Calculated properties

PBEsol gives HfZrMo2N4 in P-6m2 a D(E) averaged from about 0.4 eV below to about 0.4 eV above EF of 0.289 states/eV per atom. GFN1-xTB (tight binding) predicts that ordered Si2.5Ge0.5N4 in Cc, No. 9 (+2% biaxial strain in the (001) plane, other dimensions held) has a calculated minimum direct energy gap of 3.618 eV. PET-MAD-S 1.6 (machine-learned potential) gives MgSiPAs in R3m, No. 160 (+1.5% biaxial strain in the (0001) plane) a strain energy Es of 3.413 meV atom⁻¹ and an average in-plane stress (tensile positive) of 1.566 GPa. HSE06@PBE predicts that Cs2TlSbBr6 in Fm-3m, No. 225 has a calculated bandgap energy of 1.7 eV. vdW-DF2 gives cubic cesium lead iodide a shear modulus (VRH average) of 6.92 GPa, an E_VRH of 18.24 GPa, a stiffness matrix element C11 of 38.64 GPa, a stiffness matrix element C12 of 5.71 GPa and a stiffness matrix element C44 of 3.52 GPa. PBE predicts that CsAuSe in Cmcm, No. 63 (+2.4% uniaxial strain along [100]) (remark: without LO-TO splitting) has a highest-frequency Γ mode without LO–TO splitting of 222 cm-1. MACE-MPA-0 (machine-learned potential) predicts that InLiO in P4/mmm, No. 123 (remark: without LO-TO splitting) has a highest-frequency Γ mode without LO–TO splitting of 362 cm-1. PBE predicts that AlSb in F-43m (on the lattice of GaSb) has a calculated minimum direct energy gap of 1.319 eV. As measured, unstrained AlSb (F-43m) has a smallest direct gap of 2.3 eV. LDA predicts that KMnP2S7 in C2, No. 5 has a D(E) averaged from about 0.4 eV below to about 0.4 eV above EF of 0.176 states/eV per atom and a maximum site-projected spin moment of 3.910 Bohr magnetons. r2SCAN+D3(BJ) predicts that ordered In0.2Ga0.4Al0.4As in Cm, No. 8 has a conduction-band effective mass of 0.08 m₀. r2SCAN0 gives ScInSiGeO7 in C2, No. 5 (C2 order with 0% unlike pairs) (remark: doubtful: it includes the strain energy of another functional's geometry) a ΔE relative to the P1 configuration of 1.478 meV atom⁻¹. revTPSS gives MgZnO2 in Pmn21 (-0.5% biaxial strain in the (001) plane) a calculated bandgap energy of 1.7 eV. Experiment gives Mg0.5Zn0.5O (alloy) a band gap of 4.5 eV (film). PBE predicts that Pb2BiTaO6 in P4/mmm has a formation energy from the elements of -1.5 eV atom⁻¹. PBEsol predicts that PdCuNiSn in Pmn21, No. 31 has a D(E) averaged from about 0.2 eV below to about 0.2 eV above EF of 0.518 states/eV per atom. PBEsol predicts that LiCd in P4/mmm (on the lattice of LiZn) has a D(E) averaged from about 0.2 eV below to about 0.2 eV above EF of 0.249 states/eV per atom and a ⟨vF⟩ of 12.23 10⁵ m/s. r2SCAN gives Ru5Co in P-3m1, No. 164 a D(E) averaged from about 0.4 eV below to about 0.4 eV above EF of 0.907 states/eV per atom, a near-EF spin polarization of -8.00 % and a maximum site-projected spin moment of 1.728 Bohr magnetons. PBEsol gives YLuAl2O6 in P-3m1, No. 164 (+2.4% uniaxial strain along [0001]) a hole effective mass (harmonic mean over directions) of 1.250 m₀, a strain energy Es of 3.457 meV atom⁻¹ and a uniaxial normal stress (compression negative) of 4.177 GPa. PBEsol gives K2PbO3 in Cmcm (remark: without LO-TO splitting) a highest-frequency Γ mode without LO–TO splitting of 620 cm-1. revPBE+D3(BJ) gives PbSnPBi in R3m, No. 160 a formation energy from the elements of 0.2 eV atom⁻¹. PET-OMAD-S (machine-learned potential) predicts that In2Te3 in Imm2 has a V/N of 35 Å³ per atom. As measured, In2Te3 (F-43m) has a volume of 35.18 Å³/atom (diffraction). PBE predicts that HfVN2 in P-6m2 has a formation energy from the elements of -1.1 eV atom⁻¹. PET-OMAD-S (machine-learned potential) gives HfCu in Pm-3m a V/N of 16 Å³ per atom. rSCAN gives alpha-GeSe in Pnma (+0.75% uniaxial strain along [001]) a calculated minimum direct energy gap of 1.021 eV. Measurements on unstrained GeSe (Pnma) find a smallest direct gap of 1.15 eV (single crystal, room-temperature absorption). EAM (force field) predicts that Fe6PtAg in P4/mmm, No. 123 has a stiffness matrix element C44 of 75.76 GPa, a Poisson's ratio (Voigt–Reuss–Hill average) of 0.393, a longitudinal sound velocity vl (polycrystalline) of 3.973 km/s, an isotropic aggregate VS of 1.666 km/s and a Debye temperature ΘD from the average sound velocity of 240.0 K. PBE+U gives Mg7Gd13Co4 in R3m, No. 160 a maximum site-projected spin moment of 7.140 Bohr magnetons. PET-MAD-S 1.6 (machine-learned potential) gives Ga6N2As3Sb in P3m1, No. 156 a shear modulus (VRH average) of 33.88 GPa, an E_VRH of 88.69 GPa, a stiffness matrix element C11 of 114.2 GPa, a stiffness matrix element C12 of 64.82 GPa, a stiffness matrix element C13 of 43.34 GPa and a stiffness matrix element C33 of 168.0 GPa. LDA gives SnSi2Ge3 in P3m1 (+0.5% uniaxial strain along [0001]) a V/N of 23 Å³ per atom. r2SCAN+rVV10 predicts that In2Al2P3Sb in Pm has a calculated bandgap energy of 0.4 eV. CHGNet 0.3.0+D3(BJ) (machine-learned potential) gives zinc-blende cadmium telluride in F-43m, No. 216 (-1% biaxial strain in the (111) plane) a V/N of 35 Å³ per atom. Experiment gives unstrained CdTe (F-43m) a volume of 34.01 Å³/atom (diffraction). PET-OMat-S (machine-learned potential) predicts that CuCo in P3m1 has a formation energy from the elements of 0.1 eV atom⁻¹. r2SCAN gives ordered Cd0.5Hg0.5S in R3m, No. 160 (remark: doubtful) a formation energy from the elements of -0.5 eV atom⁻¹. PBE predicts that MgLa6Al in P4/mmm, No. 123 has a D(E) averaged from about 0.2 eV below to about 0.2 eV above EF of 1.281 states/eV per atom.